3C-gallium monophosphide, (001) plane strained biaxially by -1.5% / PBEsol0 / computed direct gap Eg,dir: 3.577 eV; vs experiment: unstrained GaP (zincblende, F-43m): smallest direct gap = 2.78 eV (300 K)
NaYS2 (sodium yttrium sulfide) in R-3m / HSE06@PBE / computed direct gap Eg,dir: 4.235 eV
K3AuO in Pm-3m / WC / computed direct gap Eg,dir: 0.578 eV
ε-FeSi in P213, at 4 GPa / GW (G0W0@PBE) (remark: doubtful) / computed direct gap Eg,dir: 0.181 eV; vs experiment: FeSi (cubic FeSi (B20), P213) at ambient pressure: smallest direct gap = 0.07 eV (single crystal, 7 K, spectroscopic ellipsometry)